Calculated properties

According to DFT-PBE, orthorhombic MnFeP has an E_form of -0.56 eV/atom.
According to DFT-r2SCAN, hexagonal dinickel silicide in P-62m (no spin) has an E_form of -0.53 eV/atom. As measured, Ni2Si (Pnma) has a formation enthalpy of -141 kJ/mol (thermochemical value of Oelsen and Samson-Himmelstjerna).
According to DFT-PBE, hexagonal BaPt in P-6m2 has an E_form of -0.59 eV/atom.
According to vdW-DF3-opt2, rhombohedral La3Te2I2 in R-3m has an E_form of -1.53 eV/atom.
According to r2SCAN+rVV10, monoclinic RhCuAs4 in P2/m has an E_form of -0.22 eV/atom.
According to DFT-r2SCAN, rhombohedral CaZrN2 in R-3m has an E_form of -1.77 eV/atom.
According to r2SCAN+rVV10, LaYS3 in Pnma has an E_form of -2.48 eV/atom.
According to DFT-PBE, tetragonal CaYPb in I4/mmm has an E_form of -0.48 eV/atom.